Simulation summary

Calculations on Cu2ScAlO4 (space group C2/m) (on the lattice of Cu2InAlO4) with PBEsol yield a mean NN distance of 1.896 Å and a Sc-site bond length averaged over the 6 nearest neighbours of 2.114 Å.
With PET-OMat-S (machine-learned potential), we obtain for Ba2ZrPbO6 (space group P4/mmm) a lowest optical phonon frequency at Γ (imaginary shown as negative) of -40.58 cm⁻¹.
With r2SCAN, we obtain for orthorhombic CdCo2As2O8 (space group No. 70) a magnetization M of 0.00 μB/atom.
Calculations on cubic MnRhPdSn (space group No. 216) (P = 15 GPa) with PBEsol yield a lattice constant a of 6.115 Å, a crystallographic density D_x of 11.13 g/cc, a mean NN distance of 2.648 Å and a Pd-site bond length averaged over the 8 nearest neighbours of 2.648 Å.
Calculations on hexagonal HfWN2 (space group No. 174) with PET-OMat-S (machine-learned potential) yield a K_0 of 286 GPa.
With PBE, we obtain for InAgO (space group Cmme) an atomic volume of 20.7 A^3/atom.
With PBE, we obtain for tetragonal Ta3W2C5 (space group No. 139) (-0.8% equibiaxial strain in (001)) a density of electronic states g(E) within roughly 0.2 eV on either side of the Fermi level of 0.332 states/eV per atom, an energy relative to the unstrained structure of 3.813 meV per atom and an average in-plane stress (σ_xx + σ_yy)/2 (tensile > 0) of -7.082 GPa.
Calculations on trigonal SnPb3C2Ge2 (space group No. 156) with PW91 yield a density of electronic states g(E) within roughly 0.2 eV on either side of the Fermi level of 0.242 states/eV per atom.
With PBEsol, we obtain for hcp Hf a product of resistivity and electron mean free path in the ab plane of 15.22 10⁻¹⁶ Ω m² and an out-of-plane (c-axis) ρλ product of 11.30 10⁻¹⁶ Ω m².
With r2SCAN+SOC, we obtain for cubic K2ScBO4 (space group No. 216) (remark: doubtful) a harmonic mean of the directional hole effective masses of 1.694 mₑ.
With revPBE, we obtain for monoclinic GeTiO4 (space group No. 14) a calculated minimum direct band gap of 1.537 eV.
Calculations on rhombohedral CdZn4S5 (space group No. 160) (uniaxial strain ∥ [0001]: +1.5%) with PBEsol yield a calculated energy gap of 1.45 eV. Experiment gives CdZn4S5 (alloy, F-43m) a band gap of 3.25 eV (film, 190 nm, optical absorption).